Computed values

According to r²SCAN, BaSrLaMnSiHF4 (R3m) has a shear modulus of elasticity of 33 GPa and an E of 84 GPa.
According to r²SCAN, AcMnN2 (C2) has a shear modulus of elasticity of 64 GPa and an E of 164 GPa.
At the r²SCAN level, Ti2TaVN6 (P-4m2) shows a maximum atomic magnetic moment μ_max of 1.43 μ_B and a magnetic energy difference ΔE = E_other − EFM (lowest-energy other order) of -105 meV per magnetic atom.
According to r²SCAN, Mn4Te5 (I4/m) has a maximum atomic magnetic moment μ_max of 4.33 μ_B, a μ_0M_s of 0.89 T, an absolute value of the spin polarization at EF of 100 % and a magnetic energy difference ΔE = E_other − EFM (lowest-energy other order) of 20.6 meV per magnetic atom.
At the r²SCAN level, Ge2WO5 (P21/c) shows an E_f of -1.73 eV atom⁻¹.
At the r²SCAN+rVV10 level, NbPdS3 (Pmma) shows a calculated energy gap of 0.00 eV.
According to r²SCAN, MgSiP2 (P41212) has a mass density of 2.20 g/cc, an energy relative to competing phases of 71 meV atom⁻¹ and a cohesive energy Ec of 3.75 eV atom⁻¹. Measurements on MgSiP2 (chalcopyrite, I-42d) find a density of 2.296 g/cm³ (X-ray).
At the r²SCAN+rVV10 level, InHfSbS5 (Pnma) shows an E_f of -0.98 eV atom⁻¹.
According to r²SCAN+rVV10, the (11-21) surface of GaSn2Sb (P3m1) has a specific surface energy of 0.70 J/m^2.
According to r²SCAN, Ce2YH6 (I4/mmm) (remark: the magnetic order is undecided) has a maximum atomic magnetic moment μ_max of 0.91 μ_B, a μ_0M_s of 0.00 T, an absolute value of the spin polarization at EF of 0.00 % and a magnetic energy difference ΔE = E_other − EFM (lowest-energy other order) of -2 meV per magnetic atom.
According to HSE, PbMoO4 (P2/c) has a calculated energy gap of 2.86 eV.
At the r²SCAN+U level, YTiO3 (Cc) shows a maximum atomic magnetic moment μ_max of 0.66 μ_B, a μ_0M_s of 0.00 T and a magnetic energy difference ΔE = E_other − EFM (lowest-energy other order) of -4 meV per magnetic atom. Experimentally, YTiO3 (Pnma) has an ordered moment of 0.753 μB (for Ti, the component along the 7.6 Å axis, at 2 K, by neutron diffraction, on a powder). Experimentally, YTiO3 (phase not stated) has a saturation moment per atom of 0.168 μB (single crystal, 4.2 K).